Hf2Ni4ZnIn, slab cut parallel to the (10-10) plane, thickness ~7 Å, Co replacing the outermost Ni atoms | HSE06 | calculated VBM–CBM gap 0.00 eV
TiWN2 [P3m1] | vdW-DF3-opt2 | calculated VBM–CBM gap 0.00 eV
Ta3NbGa2 [Amm2] | r²SCAN | calculated VBM–CBM gap 0.00 eV
MoAl [Fd-3m], (110) face, t_film = 8.7 Å | HSE06 | calculated VBM–CBM gap 0.00 eV
Rb2CuCl2Br2 [Cmce], (001) face, t_film = 10.7 Å | PBEsol (remark: doubtful) | calculated VBM–CBM gap 0.29 eV; vs experimental value: bulk Rb2CuCl2Br2 (Cmce): optical gap = 1.88 eV (powder, called the band gap by the source)
Sb5Se5S2 [C2/m], (100) face, t_film = 19.7 Å | HSEsol | calculated VBM–CBM gap 0.00 eV
Co8N [Fm-3m] | r²SCAN | calculated VBM–CBM gap 0.00 eV
SrAu2Al2, slab cut parallel to the (100) plane, ~9 Å thick, indexed on the ordered crystal's axes, outermost Al replaced by Ge | HSE06 | calculated VBM–CBM gap 0.00 eV
Pd2ZnIn2 [P4/mbm], (100) face, t_film = 3.4 Å | HSE06 | calculated VBM–CBM gap 0.00 eV
PbMnBr4 [P2/m], 2D form, 2L | HSE06+D3 | calculated VBM–CBM gap 3.85 eV
Ca2BeN2 [I4/mmm], (100) face, t_film = 5.3 Å | PBEsol | calculated VBM–CBM gap 0.00 eV
MnRu2RhGa2 [C2/m] | HSE12s (remark: not the ground state) | calculated VBM–CBM gap 0.00 eV
ZrCoZn [P-62m], (10-10) face, t_film = 17.6 Å | rVV10 | calculated VBM–CBM gap 0.00 eV
Hf4RuCo [P4/mmm] | r²SCAN | calculated VBM–CBM gap 0.00 eV
Rb2MgHF3, (100) film, about 10 Å thick ({100} on the underlying tetragonal axes), with K for the outermost Rb | HSEsol | calculated VBM–CBM gap 4.92 eV
Ti2CuAl [P21/m] | WC | calculated VBM–CBM gap 0.00 eV
MoRu4Co [P-6m2], (11-20) face, t_film = 4.0 Å | HSE06 | calculated VBM–CBM gap 0.00 eV
NbW3Mo6 [P21/m] | rev-vdW-DF2 | calculated VBM–CBM gap 0.00 eV
Sc2Si3 [Fdd2], (100) face, t_film = 4.5 Å | HSE06 | calculated VBM–CBM gap 0.00 eV
ordered Sn0.5Ge0.5S0.75Se1.25 [Pm], 2D form, 2L | HSEsol | calculated VBM–CBM gap 0.99 eV
rock-salt GeSe [Fm-3m] | SCAN | calculated VBM–CBM gap 0.00 eV; vs experimental value: GeSe (Pnma): band gap = 1.2 eV (optical)
Nb4CrN5 [I4/m], (110) face, t_film = 9.7 Å | HSE06 | calculated VBM–CBM gap 0.00 eV
Mn3Cu4Ge2, (10-10) film, about 12 Å thick (on the ordered crystal's own axes), with Pd for the outermost Cu | r²SCAN | calculated VBM–CBM gap 0.00 eV
SrAg2SeTe [P3m1], (11-20) face, t_film = 9.0 Å | PBEsol | calculated VBM–CBM gap 1.00 eV
Ta4AuC2As [P-6m2], (11-20) face, t_film = 4.8 Å | HSE06 | calculated VBM–CBM gap 0.00 eV
Sc2V2O7 [C2/m], (010) face, t_film = 13.3 Å | HISS (remark: doubtful: the cells may differ in a second way, such as a distortion that only some of them made, so their differences needn't come from the stated change) | calculated VBM–CBM gap 3.27 eV
GaAl2N2P [P3m1] | r²SCAN | calculated VBM–CBM gap 0.00 eV
Y5TiN6 [C2/m] | PBEsol | calculated VBM–CBM gap 0.00 eV
Pd3AuSn [C2/c], (001) face, t_film = 6.9 Å | PBEsol | calculated VBM–CBM gap 0.00 eV
La8Zn [I4/mmm], (110) surface, 7.5 Å film | HSE06 | calculated VBM–CBM gap 0.00 eV
SrCaPtAl [R3m], (11-20) face, t_film = 8.6 Å | PBEsol | calculated VBM–CBM gap 0.00 eV
Ir6Al2B [Fm-3m], (111) face, t_film = 4.5 Å | HSE06 | calculated VBM–CBM gap 0.00 eV